{"compound": "TlCdMoF7", "space_group": "Cmcm", "method": "hybrid DFT (HSE06)", "computed band gap [eV]": 3.74}
{"compound": "HgGaSBr", "space_group": "P3m1", "method": "hybrid DFT (HSE06)", "computed band gap [eV]": 1.32}
{"compound": "FeNiPd", "space_group": "I4mm", "method": "hybrid DFT (HSE06)", "computed band gap [eV]": 0.00}
{"compound": "In2SiSeS2", "space_group": "C2/m", "method": "hybrid DFT (HSE06)", "computed band gap [eV]": 1.37}
{"compound": "RhIrBr6", "space_group": "C2", "method": "hybrid DFT (HSE06)", "computed band gap [eV]": 2.32}
{"compound": "TlOsHCl6", "space_group": "Cm", "method": "hybrid DFT (HSE06)", "computed band gap [eV]": 1.55}
{"compound": "SiB3", "space_group": "Imma", "method": "GW (G0W0@r²SCAN)", "computed band gap [eV]": 2.24, "experiment": "band gap 2.0 eV (diffuse reflectance)"}
{"compound": "Rb2CaI2Br2", "space_group": "I4/mmm", "method": "hybrid DFT (HSE06)", "computed band gap [eV]": 4.98}
{"compound": "C12H38CuN16O12", "space_group": "P-1", "method": "hybrid DFT (HSE06)", "computed band gap [eV]": 3.39}
{"compound": "Y3RhIr2In2Sn", "space_group": "Amm2", "method": "DFT (r2SCAN)", "computed band gap [eV]": 0.00}
{"compound": "C8H4F3NO3", "space_group": "Pnma", "method": "hybrid DFT (HSE06)", "computed band gap [eV]": 3.79}
{"compound": "BaSrZnF6", "space_group": "P-31c", "method": "hybrid DFT (HSE06)", "computed band gap [eV]": 7.45}
{"compound": "CsIF4", "space_group": "I4/mcm", "method": "hybrid DFT (HSE06)", "computed band gap [eV]": 4.66}
{"compound": "Na3LuF7", "space_group": "Cm", "method": "hybrid DFT (HSE06)", "computed band gap [eV]": 0.00}
{"compound": "Ba2ZnBi2", "space_group": "Ibam", "method": "hybrid DFT (HSE06)", "computed band gap [eV]": 0.55}
{"compound": "Ca3BiP", "space_group": "Pnma", "method": "hybrid DFT (HSE06)", "computed band gap [eV]": 1.45}